First-principles data

alpha-LiFeO2-type LiInO2, under 20 GPa; HSE06@PBE; calculated energy band gap 3.90 eV; vs lab value: LiInO2 (tetragonal, I41/amd) at ambient pressure: band gap 4.0 eV (powder, UV-vis diffuse reflectance)
In3AlN3Sb (Pmm2, No. 25); DFT (PBEsol); a-axis lattice constant 3.646 Å; unit-cell parameter b 7.272 Å; lattice constant c 5.380 Å; D_calc 6.230 g/cm³; mean nearest-neighbour (NN) spacing 2.138 Å; minimum first-shell distance around Al 1.935 Å
PtNiGeSi (Pmn21, No. 31); MACE-MPA-0 (machine-learned potential); V/N 14.6 Å3/atom
InAlO3 (P63/mmc, No. 194), +1% strain applied along the [0001] axis; PBEsol0; calculated energy band gap 4.62 eV
InAl3P4 (Pm), at 1.5 GPa; DFT (PBEsol); maximum first-shell P–neighbour separation r_max 2.520 Å; (V − V0)/V0 -1.762 %
InGaAl2O6 (R3), +1.2% uniaxial strain along [0001]; DFT (PBEsol); a-axis lattice constant 5.010 Å; lattice constant c 13.50 Å; D_calc 5.678 g/cm³; mean nearest-neighbour (NN) spacing 1.913 Å; minimum first-shell distance around In 2.076 Å; maximum first-shell In–neighbour separation r_max 2.286 Å
SiSn (F-43m); TPSS (remark: doubtful: it includes the strain energy of another functional's geometry); E_f 0.17 eV per atom
delta-HfN, under 6 GPa; AM05; N(E) within ~0.2 eV of EF 0.292 states/eV per atom; average Fermi velocity 11.28 10⁵ m/s; free-carrier plasma energy averaged over all directions 9.485 eV; directionally averaged resistivity–mean free path product 6.404 10⁻¹⁶ Ω m²; vs lab value: HfN (Fm-3m): plasma energy 7.3 eV (film, 295 K, Drude-Lorentz fit to published optical spectra)
La2LuScO6 (Pm), on the lattice of La2LuYO6; DFT (PBEsol); calculated minimum direct band gap 3.912 eV
ScZn3CrO6 (R3m, No. 160); DFT (r2SCAN); net spin moment 0.27 μB per atom
Ba2PbSnF8 (P4mm, No. 99); PBE+D3; calculated energy band gap 3.43 eV
Ba2SnPbO6 (Fm-3m, No. 225), biaxial ε∥ = -2%, (001) plane; DFT (PBE); D_calc 7.679 g/cm³; mean nearest-neighbour (NN) spacing 2.247 Å; minimum first-shell distance around Ba 2.955 Å; maximum first-shell Ba–neighbour separation r_max 3.003 Å; strain along the (001) plane normal 1.189 %
rock-salt SrO; DFT (r2SCAN) (remark: without LO-TO splitting); ω_max(Γ) 217 cm⁻¹; vs lab value: highest zone-centre phonon 224.2 cm⁻¹ (TO mode)
EuCr4Al8 (I4/mmm, No. 139); PBE+U; E_f -0.12 eV per atom
Ga4Al4NP7 (Cm, No. 8); DFT (PBE); minimum first-shell distance around P 2.340 Å; maximum first-shell P–neighbour separation r_max 2.486 Å
rock-salt LuS (Fm-3m, No. 225); PET-OMat-S (machine-learned potential); V/N 19.4 Å3/atom; vs lab value: volume 19.21 Å³/atom (diffraction)
CoNi2Cu2 (R3m), +0.5% biaxial strain in the (0001) plane; SevenNet-l3i5 (machine-learned potential); energy relative to the unstrained structure 0.627 meV/atom; average in-plane normal stress (+ tensile, − compressive) 1.756 GPa
WHf2SiO8 (P3m1, No. 156); rev-vdW-DF2; D_calc 3.751 g/cm³; mean nearest-neighbour (NN) spacing 1.785 Å; a-axis lattice constant 5.907 Å; lattice constant c 10.21 Å; average first-shell bond length around the Hf site 1.945 Å
antifluorite Na2S (Fm-3m), -0.5% biaxial strain in the (001) plane; GW (G0W0 from PBE); calculated minimum direct band gap 4.196 eV
AgGd2Ge2 (P4/mbm, No. 127); PET-OMat-S (machine-learned potential); C44 58.38 GPa; νH 0.268; polycrystalline longitudinal elastic wave velocity vl 3.783 km s⁻¹; polycrystalline shear wave velocity 2.130 km s⁻¹; θD^el 249.7 K
tetragonal CrB (I41/amd), +4.5% shear strain between [110] and [001]; vdW-DF-C09; N(E) within ~0.2 eV of EF 0.534 states/eV per atom
KPtS6I (P312, No. 149), biaxially strained by +1.5% in the (10-10) plane, cell otherwise fixed; DFT (PBEsol); mean nearest-neighbour (NN) spacing 2.466 Å; minimum first-shell distance around Pt 2.349 Å; maximum first-shell Pt–neighbour separation r_max 2.353 Å
TiWSi4 (F222, No. 22), biaxially strained by +1.6% in the (001) plane, cell otherwise fixed; DFT (PBEsol); N(E) within ~0.2 eV of EF 0.342 states/eV per atom; energy relative to the unstrained structure 7.978 meV/atom; average in-plane normal stress (+ tensile, − compressive) 5.955 GPa
AuScSe2 (P3m1, No. 156), biaxial ε∥ = +1.2%, (11-20) plane; DFT (PBEsol); wavenumber of the lowest-lying optical phonon at the Brillouin zone centre (negative if imaginary) 63.95 cm⁻¹